Simulation summary

| crystal | symmetry | system | theory | result | measured |
|---|---|---|---|---|---|
| Sr2ZnMoO6 | I4/m | - | hybrid DFT (HSE06) | theoretical least direct gap 3.91 eV; theoretical band gap with spin-orbit coupling 3.78 eV; density 5.80 g/cm³; energy above competing phases 26 meV/atom | band gap = 2.7 eV (powder, diffuse reflectance) |
| trigonal Cd2BaP2 | P-3m1, trigonal | - | DFT (r2SCAN) | volume 26 Å³/atom | - |
| tetragonal Mg2GdCa | P4/mmm, tetragonal | (102) surface | r2SCAN+rVV10 | work function 3.4 eV | - |
| monoclinic MgBa2Cl6 | P2_1/c, monoclinic | - | r2SCAN+rVV10 | density 3.44 g/cm³; energy above competing phases 6 meV/atom; cohesive energy 4.33 eV/atom | - |